compound, space group, case, measured, theory, remark, result
Ra2AsI, R-3m, "neutral I interstitial, 28-atom cell", -, r2SCAN+D3(BJ), -, theoretical widest band gap in the vicinity of the Fermi level 1.125 eV; theoretical HOMO-LUMO gap 0.499 eV
TlOCl, -, "sulfur-on-chlorine substitution (S(Cl)) in a sheet, 1 in 8", -, HSEsol, -, theoretical widest band gap in the vicinity of the Fermi level 1.698 eV; theoretical HOMO-LUMO gap 1.698 eV; total magnetization of the cell 1 μB; largest local magnetic moment (spin contribution) 0.785 μB
rhombohedral yttrium ruthenium oxide Y₃RuO₆, "R3̄, #148", "neutral copper interstitial defect (Cuᵢ), 40-atom cell", -, HSE06, doubtful, theoretical widest band gap in the vicinity of the Fermi level 1.054 eV
monoclinic ordered GeS₀.₁₂₅Se₀.₈₇₅, "Cm, #8", -, -, DD-r2SCANH, -, theoretical widest band gap in the vicinity of the Fermi level 1.413 eV; theoretical HOMO-LUMO gap 1.413 eV
Al5P2As2Sb, R3m, "Si substituting for P (site 1 of 2), 1 in 8", -, HSE06, doubtful, theoretical widest band gap in the vicinity of the Fermi level 0.928 eV; total magnetization of the cell 0.000 μB; largest local magnetic moment (spin contribution) 0.000 μB
HP3-SiS₂, -, "iron-on-silicon substitution (Fe(Si)), 12.5% Fe", -, PBEsol, -, theoretical widest band gap in the vicinity of the Fermi level 1.013 eV; theoretical HOMO-LUMO gap 0.318 eV
monoclinic Cd₅Zn₅S₈Se₂, "Cm, #8", -, -, B1WC, -, theoretical widest band gap in the vicinity of the Fermi level 2.088 eV; theoretical HOMO-LUMO gap 2.088 eV
monoclinic ordered Sc₀.₈₇₅Ga₀.₁₂₅N, "C2/m, #12", "neutral antisite gallium on the scandium sublattice (Ga(Sc)) (site 3 of 4), 32-atom cell", -, HSE06, -, theoretical widest band gap in the vicinity of the Fermi level 1.505 eV; theoretical HOMO-LUMO gap 1.505 eV
cubic Mg₄P₆N₁₂S, "I4̄3m, #217", "antimony-on-magnesium substitution (Sb(Mg)), 1 in 8", -, BLYP, -, theoretical widest band gap in the vicinity of the Fermi level 1.941 eV; theoretical HOMO-LUMO gap 0.000 eV
tetragonal barium aluminum sulfide BaAl₂S₄, "P4/nbm, #125", "neutral vacant sulfur site (Va(S)), 28-atom cell", "undoped BaAl2S4 (cubic, Pa-3): band gap = 4.1 eV", PBE0-1/3, -, theoretical widest band gap in the vicinity of the Fermi level 4.420 eV; theoretical HOMO-LUMO gap 4.420 eV
orthorhombic potassium mercury aluminum sulfide KHg₂AlS₄, "I222, #23", -, -, DD-RSH-CAM, -, theoretical widest band gap in the vicinity of the Fermi level 3.240 eV; theoretical HOMO-LUMO gap 3.240 eV
hexagonal ordered Mg₀.₅Hg₀.₅I, "P6₃/mmc, #194", "neutral vacant iodine site (Va(I)), 32-atom cell", -, r²SCAN, -, theoretical widest band gap in the vicinity of the Fermi level 1.167 eV; theoretical HOMO-LUMO gap 0.329 eV
monoclinic Ga₃Al₁₀Zn₂P₆As₉, "Cm, #8", far pair, -, HSE06, -, theoretical widest band gap in the vicinity of the Fermi level 1.918 eV; theoretical HOMO-LUMO gap 0.000 eV
monoclinic ordered HfS₁.₂₅Te₀.₇₅, "Pm, #6", "neutral vacant hafnium site (Va(Hf)) (site 4 of 4), 24-atom cell", -, HSE06+D3(BJ), -, theoretical widest band gap in the vicinity of the Fermi level 0.681 eV; theoretical HOMO-LUMO gap 0.681 eV
enargite-type Cu₃PSe₄, -, -, "optical gap = 1.4 eV (at room temperature, by diffuse reflectance, on a powder)", HISS, -, theoretical widest band gap in the vicinity of the Fermi level 1.914 eV; theoretical HOMO-LUMO gap 1.914 eV
tetragonal zinc tin antimonide ZnSnSb₂, "I4̄2d, #122", "phosphorus-on-antimony substitution (P(Sb)), 1 in 16", undoped ZnSnSb2 (I-42d): band gap = 0.4 eV, HISS, -, theoretical widest band gap in the vicinity of the Fermi level 0.873 eV; theoretical HOMO-LUMO gap 0.873 eV
orthorhombic Cu₂CdSiS₄, "Pmn2₁, #31", "yttrium-on-cadmium substitution (Y(Cd)), 1 in 4", "undoped Cu2CdSiS4 (wurtz-stannite, Pmn21): band gap = 2.45 eV (300 K, indirect)", r²SCAN, -, theoretical widest band gap in the vicinity of the Fermi level 1.510 eV; theoretical HOMO-LUMO gap 0.000 eV
tetragonal strontium copper fluoride SrCuF₄, "I4/mcm, #140", "sulfur-on-fluorine substitution (S(F)), 1 in 16", -, B1WC, doubtful, theoretical widest band gap in the vicinity of the Fermi level 2.394 eV; theoretical HOMO-LUMO gap 1.621 eV; total magnetization of the cell 1 μB; largest local magnetic moment (spin contribution) 0.896 μB
orthorhombic InAlPAs, "Pmm2, #25", "neutral antisite arsenic on the indium sublattice (As(In)) (next to 2 As and 2 P), 32-atom cell", -, HSE06, -, theoretical widest band gap in the vicinity of the Fermi level 0.674 eV; theoretical HOMO-LUMO gap 0.674 eV
orthorhombic potassium copper phosphide K₂CuP, "Cmcm, #63", "neutral vacant copper site (Va(Cu)), 32-atom cell", -, DD-RSH-CAM, -, theoretical widest band gap in the vicinity of the Fermi level 0.826 eV; theoretical HOMO-LUMO gap 0.366 eV; total magnetization of the cell 1 μB; largest local magnetic moment (spin contribution) 0.204 μB
monoclinic AgPb₂ClBr₄, "C2/m, #12", "bismuth-on-lead substitution (Bi(Pb)), 1 in 6", -, DD-RSH-CAM, -, theoretical widest band gap in the vicinity of the Fermi level 2.091 eV; theoretical HOMO-LUMO gap 2.091 eV; total magnetization of the cell 1 μB; largest local magnetic moment (spin contribution) 0.442 μB
TiSnS4, P-3m1, -, -, r2SCAN+D3(BJ)-ATM, -, theoretical widest band gap in the vicinity of the Fermi level 0.593 eV; theoretical HOMO-LUMO gap 0.593 eV
tetragonal magnesium silver titanium sulfide MgAg₂TiS₄, "I4̄, #82", "arsenic-on-sulfur substitution (As(S)), 1 in 16", -, HISS, doubtful, theoretical widest band gap in the vicinity of the Fermi level 1.178 eV
Sn2Pt2S7Se, Pm, "P substituting for S (site 7 of 7), 1 in 14", -, HSE06+D3(BJ), -, theoretical widest band gap in the vicinity of the Fermi level 1.076 eV; theoretical HOMO-LUMO gap 0.000 eV
orthorhombic Ti₂Si₃C₅, "Imm2, #44", "neutral vacant carbon site (Va(C)) (next to 4 Si), 50-atom cell", -, LDA, -, theoretical widest band gap in the vicinity of the Fermi level 0.651 eV; theoretical HOMO-LUMO gap 0.000 eV
VP2O7, P1, "N substituting for O (site 2 of 4), 1 in 28", -, DSH, -, theoretical widest band gap in the vicinity of the Fermi level 6.021 eV; theoretical HOMO-LUMO gap 6.021 eV; total magnetization of the cell 3 μB; largest local magnetic moment (spin contribution) 0.851 μB
orthorhombic sodium tin bromide Na₂SnBr₄, "Cmmm, #65", "thallium-on-tin substitution (Tl(Sn)), 1 in 4", -, AM05, "doubtful: the moment doesn't fit the electron count, so bands are partly filled on this k-mesh", theoretical widest band gap in the vicinity of the Fermi level 2.274 eV; theoretical HOMO-LUMO gap 0.000 eV
orthorhombic CdZnSSe, "Pmm2, #25", -, "Cd0.5Zn0.5S0.5Se0.5 (wurtzite, P63mc): band gap = 2.45 eV (film, 300 K, optical transmission)", LDA, -, theoretical widest band gap in the vicinity of the Fermi level 0.792 eV; theoretical HOMO-LUMO gap 0.792 eV
triclinic yttrium ruthenium oxide Y₇RuO₁₂, "P1, #1", close pair, -, PBEsol, doubtful, theoretical widest band gap in the vicinity of the Fermi level 0.734 eV
triclinic Na₂CaP₂O₇, "P1̄, #2", "neutral vacant phosphorus site (Va(P)) (site 1 of 2), 48-atom cell", -, HISS, doubtful, theoretical widest band gap in the vicinity of the Fermi level 3.425 eV
orthorhombic bismuth indium oxide BiInO₃, "Pnma, #62", -, -, r2SCAN+D3(BJ)-ATM, -, theoretical widest band gap in the vicinity of the Fermi level 3.003 eV; theoretical HOMO-LUMO gap 3.003 eV
rhombohedral beryllium zinc selenide Be₂Zn₃Se₅, "R3m, #160", "neutral vacant selenium site (Va(Se)) (site 4 of 5), 40-atom cell", -, r2SCAN+D4, -, theoretical widest band gap in the vicinity of the Fermi level 1.440 eV; theoretical HOMO-LUMO gap 1.440 eV